Computed values

* (110) orthorhombic ordered Sn0.25Si0.25Ge0.5 surface (Imm2), H-passivated thin film, t = 11.8 Å: HSE12 valence band maximum below the vacuum level 4.92 eV
* Sr2SbBr, (001) film, about 10 Å thick ({100} on the underlying cubic axes), with As for the outermost Sb: MS-B86bl calculated Eg 1.38 eV
* trigonal Hf5NbC3 (P31m): r²SCAN average volume per atom 16.0 Å^3/atom
* orthorhombic RbCu2VS4 (Ama2), Cs(Rb), 1 in every 4 substituted: r²SCAN substitutional energy -0.15 eV
* Cd5ZnS6 (P31m), N substituting for S (site 1 of 3), 1 in 18: r²SCAN (remark: doubtful) net spin magnetic moment per cell 0.251 μ_B, largest atomic spin magnetic moment 0.087 μ_B
* monoclinic ordered MoS0.6Se1.4 (Cm): LDA (remark: doubtful: it includes the strain energy of another functional's geometry) E_f -0.80 eV atom⁻¹
* rhombohedral Zr3V2C5 (R-3m), Ti(Zr) (site 2 of 2), 1 in every 12 substituted: r²SCAN+SOC (remark: doubtful: the cells may differ in a second way, such as a distortion that only some of them made, so their differences needn't come from the stated change) average DOS within approximately ±0.4 eV of the Fermi level 0.281 states/eV per atom
* (010) orthorhombic Y6RhZn5 surface (Cmmm), 7.4 Å thick: HSE06 calculated Eg 0.00 eV
* monoclinic Ba4CuAu2 (C2/m): PET-OMat-S (machine-learned potential) (remark: doubtful: the cell and its end members may not have kept one structure) mixing energy relative to Ba4Au3 and Ba4Cu3 in the C2/m structure 5.589 meV/atom
* triclinic Ti6CN2O3 (P-1), neutral Vac(Ti) (next to 1 C, 2 N and 3 O), relative to the pure elements, supercell of 36 atoms: r²SCAN energy of formation 1.62 eV
* monoclinic lanthanum tantalate (C2/c): vdW-DF-cx average volume per atom 13.7 Å^3/atom; vs measured: LaTaO4 (Cmc21): volume 13.72 Å³/atom (diffraction)
* (11-20) rhombohedral LaPtPdIn surface (R3m), 9.2 Å thick: HSE12s+SOC average DOS within approximately ±0.2 eV of the Fermi level 0.524 states/eV per atom